DFT results

Within HISS, PdTe5 (P2/m) is found to have a mean atomic volume of 29.2 Å3/atom.
Within HISS, Heusler ZrRu2Sn (+1% biaxial strain parallel to (001)) is found to have a mean atomic volume of 16.5 Å3/atom.
trigonal Li3GdAs2 (P-3m1) was studied in PBEsol, where its mean atomic volume equals 17.2 Å3/atom.
hexagonal MoP (P-6m2) (+2% biaxial strain parallel to (11-20)) was studied in r²SCAN+rVV10, where its mean atomic volume equals 14.7 Å3/atom. In the lab, unstrained MoP (P-6m2) shows a volume of 14.35 Å³/atom (diffraction).
Within PET-OMat-S+D3(BJ) (machine-learned potential), In4BiSb3S4 (P1) is found to have a mean atomic volume of 28.2 Å3/atom.
rhombohedral Ca2Pt3Zn (R-3m) was studied in AM05, where its mean atomic volume equals 18.0 Å3/atom.
rhombohedral NiSiO3 (R-3) (-0.75% [0001] uniaxial strain) was studied in MACE-MPA-0 (machine-learned potential), where its mean atomic volume equals 9.0 Å3/atom.
Within PBEsol, orthorhombic Hf3SnO8 (Immm) is found to have a mean atomic volume of 12.4 Å3/atom.